Calculated properties

## orthorhombic LaNaO₆Zr₂ (Imm2, #44)
rSCAN results
computed min. direct gap: 4.406 eV

## Sc₂SeTe₂, 2D sheet, uniaxial strain of +1.2% in the sheet plane, transverse to the shortest primitive vector
HSE results
computed min. direct gap: 1.919 eV

## Ruddlesden-Popper HfO₄Sr₂
GW (G0W0@PBE) results
computed min. direct gap: 5.551 eV

## cubic BaO₆SrTi₂ (Fm3̄m, #225)
LDA results
computed min. direct gap: 1.781 eV
measured: BaO6SrTi2 (alloy, Pm-3m): smallest direct gap 3.96 eV (film, optical transmittance)

## BaSrScNbO6 (P4/nmm)
HSE results
computed min. direct gap: 1.917 eV

## orthorhombic Al₂As₃Ga (Imm2, #44), ε_[100] = -3.6%, uniaxial
HSE results
computed min. direct gap: 2.164 eV

## ScInGa2O6 (R3), +0.75% biaxial strain in the (0001) plane
GGA-PBE results
computed min. direct gap: 2.935 eV

## monoclinic AlGa₅N₆ (Cm, #8)
PBEsol+D3(BJ) results
computed min. direct gap: 2.090 eV

## wurtzite BeS (P63mc)
PBE0@PBE results
computed min. direct gap: 6.973 eV

## cubic PbZrO3 (Pm-3m)
PBE+U results
computed min. direct gap: 2.449 eV

## orthorhombic MoO₉Te₂ (Cmmm, #65), at 5 GPa
PBE0@PBE results
computed min. direct gap: 3.612 eV

## TiO2(B) (C2/m), -0.75% uniaxial strain along [010]
GGA-PBEsol results
computed min. direct gap: 2.981 eV
measured: unstrained TiO2 (anatase, I41/amd): smallest direct gap 3.5 eV

## AuBr (P42/ncm), +1% uniaxial strain along [100]
PBE+D3 results
computed min. direct gap: 1.534 eV

## Ga2AlPAs2 (Imm2), +1% biaxial strain in the (001) plane, other dimensions held
HSE06@PBE results
computed min. direct gap: 1.683 eV

## tetragonal Ba₂BiO₆Ta (I4/m, #87)
PBE0 results
computed min. direct gap: 4.443 eV
measured: Ba2BiO6Ta (R-3): band gap 3.2 eV (film, 40 nm, optical absorption)

## MoS₄W, 2D sheet, strained +1% along both in-plane axes
GFN1-xTB (tight binding) results
computed min. direct gap: 1.618 eV